Computed values

When NaReN2 in R-3m is calculated with r2SCAN, the computed band gap is 0.00 eV.

When Ba2SiP4 in #122 is calculated with r²SCAN+rVV10, the volume is 25.8 Å³ per atom.

We ran HSE06 on K4BeP2 in #166 and found that its computed band gap is 1.82 eV.

When Li4MnNH3 in #59 is calculated with r²SCAN+rVV10, the maximum local magnetic moment is 2.76 μB, the spontaneous magnetization is 0.00 T and the spin polarization ratio at the Fermi energy (absolute value) is 0.0 %.

When PaUTc2 in #225 is calculated with r2SCAN, the volume is 19.8 Å³ per atom.

When CrPSe3 in #148 is calculated with r²SCAN+rVV10, the E_form is -0.40 eV atom⁻¹.

When OH3Cl in #160 is calculated with PBE, the E_form is -0.90 eV atom⁻¹.

We ran r²SCAN+rVV10 on RbNi3AlO8 in #160 and found that its density is 3.84 g/cc, its formation energy ΔEcp relative to the most competing phases is 9 meV per atom and its energy of cohesion is 4.82 eV atom⁻¹.

When stronalsite (Na2SrAl4Si4O16) is calculated with r2SCAN, the computed band gap is 5.49 eV.

When SrGaSnH in P3m1 is calculated with HSE06, the E_form is -0.51 eV atom⁻¹.

We ran r2SCAN on SrEuRu4As4 in #123 and found that its volume is 19.4 Å³ per atom.

When PbLa3Se3 in #5 is calculated with HSE06, the computed band gap is 0.24 eV.

Experimentally, CrN (B1-NaCl, Fm-3m) has a Young's modulus of 400 GPa. We ran PBE on chromium mononitride in #186 (no spin) and found that its shear modulus of elasticity is 215 GPa and its Young's modulus is 526 GPa.

When Ga5P6H3 in #1 is calculated with r2SCAN, the total magnetic moment per atom is 0.00 μB/atom.

We ran r2SCAN on EuIrGe in Pnma and found that its computed band gap is 0.00 eV.

Experiment gives Li2MnO2 (P-3m1) a volume of 9.38 Å³/atom (diffraction). When Li2MnO2 in #139 is calculated with r2SCAN, the volume is 8.6 Å³ per atom.

We ran r²SCAN+rVV10 on strontium phosphinate in #15 and found that its total magnetic moment per atom is 0.00 μB/atom.

When EuPdSi in #198 is calculated with r2SCAN, the shear modulus of elasticity is 22 GPa and the Young's modulus is 61 GPa.

When La4BiAuO4 in #65 is calculated with PBE, the total magnetic moment per atom is 0.00 μB/atom.

We ran r²SCAN+U on Cs2NaWBr6 in #225 and found that its E_form is -1.49 eV atom⁻¹.

When Ti2MnRh in Fm-3m (double counting: fixed, kelvin: 600) is calculated with PBEsol+DMFT at 600 K with a fixed double counting, the share of the density of states projected onto magnetic ions at the poorer gap edge in dynamical mean-field theory (0 if there is no gap or a wide band sets it) is 0.0 %.

We ran r²SCAN+U on CaLaFeO4 in Aem2 and found that its E_form is -2.92 eV atom⁻¹.

In the lab, P (Cmce) shows a volume of 19.03 Å³/atom (293 K, diffraction). We ran optB86b-vdW on simple cubic elemental phosphorus and found that its volume is 14.7 Å³ per atom.

When silver chloroplatinate in #148 is calculated with optB86b-vdW, the total magnetic moment per atom is 0.00 μB/atom.